At the DFT-HSE06 level, a substitutional Re impurity at the In site in orthorhombic lanthanum indate (25% Re) shows a calculated widest gap near the Fermi level of 2.024 eV, a calculated gap between filled and empty levels of 1.405 eV and a net spin moment of the cell of 2 μB. According to DFT (LDA), gamma-gallium selenide has a calculated widest gap near the Fermi level of 0.822 eV and a calculated gap between filled and empty levels of 0.822 eV. As measured, GaSe (R3m) has a band gap of 2.0 eV. At the r²SCAN+rVV10 level, Cl substituting for F (next to 1 Ca and 2 V) in CaVF4 [I41md] (1 in 16) shows a calculated widest gap near the Fermi level of 1.719 eV and a calculated gap between filled and empty levels of 1.719 eV. At the DFT (LDA) level, hexagonal zinc telluride [P63mc] shows a calculated widest gap near the Fermi level of 1.191 eV and a calculated gap between filled and empty levels of 1.191 eV. As measured, ZnTe (P63mc) has a band gap of 2.3 eV (nanostructure, micro-photoluminescence of single nanowires at room temperature). According to DFT-HSE06, a substitutional Bi impurity at the Ta site in fergusonite yttrium tantalate [C2/c] (1 in 4) has a calculated widest gap near the Fermi level of 3.822 eV and a calculated gap between filled and empty levels of 3.822 eV. In the lab, undoped YTaO4 (C2/c) shows a band gap of 5.0 eV (transmittance). According to DFT-HSE06, Cu substituting for Zn (site 1 of 2) in Cd2Zn3Se5 [I-4m2] (1 in 9) has a calculated widest gap near the Fermi level of 1.565 eV and a calculated gap between filled and empty levels of 0.000 eV. According to DFT-HSE06, Ge4Si3 [Cm] has a calculated widest gap near the Fermi level of 1.038 eV and a calculated gap between filled and empty levels of 1.038 eV. At the DFT-HSE06 level, a substitutional Na impurity at the Li site in LiFeTi2O6 [R3] (1 in 4) (remark: not the ground state) shows a calculated widest gap near the Fermi level of 3.683 eV, a calculated gap between filled and empty levels of 3.683 eV, a net spin moment of the cell of 20 μB and a largest spin moment on one atom of 4.164 μB. According to DFT-r2SCAN, a substitutional Ti impurity at the Ga site in chalcopyrite silver gallium selenide (1 in 8) has a calculated widest gap near the Fermi level of 0.662 eV and a calculated gap between filled and empty levels of 0.330 eV. As measured, undoped AgGaSe2 (I-42d) has a band gap of 1.83 eV (direct). According to DFT-HSE06, a substitutional Ti impurity at the Mg site in CaTi2O4-type magnesium aluminate (1 in 6) has a calculated widest gap near the Fermi level of 4.280 eV, a calculated gap between filled and empty levels of 2.300 eV, a net spin moment of the cell of 2 μB and a largest spin moment on one atom of 1.466 μB. According to r²SCANh+SOC, Ga substituting for In in In2Te3 [I41md] (1 in 12) has a calculated widest gap near the Fermi level of 1.853 eV and a calculated gap between filled and empty levels of 1.853 eV. As measured, undoped In2Te3 (sphalerite, F-43m) has a band gap of 1.04 eV. At the r²SCAN+rVV10 level, a substitutional S impurity at the O site (site 3 of 3) in huntite-type LaFe3B4O12 (4.17% S) (remark: not the ground state) shows a calculated widest gap near the Fermi level of 1.150 eV and a calculated gap between filled and empty levels of 1.150 eV. At the DD-RSH-CAM level, a substitutional Mo impurity at the Ge site in orthorhombic perovskite zinc metagermanate (1 in 8) shows a calculated widest gap near the Fermi level of 3.578 eV, a calculated gap between filled and empty levels of 3.578 eV, a net spin moment of the cell of 2 μB and a largest spin moment on one atom of 1.264 μB. At the DFT-HSE06 level, Pb4Sn3Te7 [P-1] shows a calculated widest gap near the Fermi level of 0.504 eV and a calculated gap between filled and empty levels of 0.504 eV. According to AM05, the neutral Sn self-interstitial in SnZrGe2O7 [C2] (33-atom cell) has a calculated widest gap near the Fermi level of 1.732 eV and a calculated gap between filled and empty levels of 1.732 eV. At the DFT-r2SCAN level, a substitutional Zn impurity at the Li site (site 1 of 2) in Li2BeSiTe4 [I-4] (1 in 8) shows a calculated widest gap near the Fermi level of 1.619 eV and a calculated gap between filled and empty levels of 0.000 eV.